Simulation summary

Compound & Space group & System & Method & Remark & Result & experiment \\
\hline
(110) BiAg$_2$SbSe$_4$ surface & Imma & t$_{film}$ = 11.4 Å & PBEsol & - & electron affinity 4.09 eV & - \\
ordered Sn$_{0.125}$Ge$_{0.25}$Si$_{0.625}$ & Pmm2 & neutral Ge-site vacancy (site 1 of 2), 32 atoms per supercell & DD-r2SCANH & doubtful: the moment doesn't fit the electron count, so bands are partly filled on this k-mesh & computed gap between filled and empty levels 0.000 eV; net spin moment of the cell 0.750 μB; largest spin moment on one atom 0.099 μB & - \\
(11-20) NbTa$_2$HfC$_4$ surface & R3m & t$_{film}$ = 4.8 Å & PBEsol & - & surface energy 3.79 J/m² & - \\
stishovite (silicon dioxide) & - & (110)-oriented surface, t$_{film}$ = 8.9 Å & HSEsol & - & computed band gap 5.57 eV & bulk SiO2 (P42/mnm): optical gap = 8.75 eV (single crystal, 290 K, optical absorption threshold) \\
Zn$_2$Rh$_3$Zr & P-3m1 & neutral Rh-on-Zn antisite (site 3 of 3), 36 atoms per supercell & LDA & - & density of states within about 0.4 eV of the Fermi level 0.487 states/eV per atom & - \\
Ga$_2$Mg$_6$N & Fm-3m & - & PET-OMAD-S (machine-learned potential) & - & longitudinal speed of sound in a polycrystal 5.549 km/s; transverse speed of sound in a polycrystal 3.169 km/s; elastic Debye temperature 403.0 K & - \\
ZnCrZr$_2$ & P4/mmm & - & PET-OMat-S (machine-learned potential) & - & shear modulus (Hill average) 28.06 GPa; Young's modulus (Hill average) 77.24 GPa; elastic constant C11 156.4 GPa; elastic constant C12 88.69 GPa; elastic constant C13 81.25 GPa; elastic constant C33 129.4 GPa & - \\
Mo$_5$Nb$_2$Ta & I4/mmm & - & r2SCAN+SOC & - & density of states within about 0.2 eV of the Fermi level 0.513 states/eV per atom & - \\
Nb$_2$Zr$_2$C$_3$ & C2/m & - & LDA & - & density of states within about 0.2 eV of the Fermi level 0.314 states/eV per atom & - \\
LiFrPo & P4/nmm & - & PBEsol & - & computed widest gap near the Fermi level 1.191 eV; computed gap between filled and empty levels 1.191 eV & - \\
InCu$_2$IrSc$_4$ & R-3m & neutral In-site vacancy, relative to the pure elements, supercell of 32 atoms & PET-OMat-S (machine-learned potential) & - & formation energy 1.57 eV & - \\
YFBr$_2$ & Immm & free-standing 2D crystal, number of layers: 2 & HSEsol & - & computed smallest direct gap 5.057 eV & - \\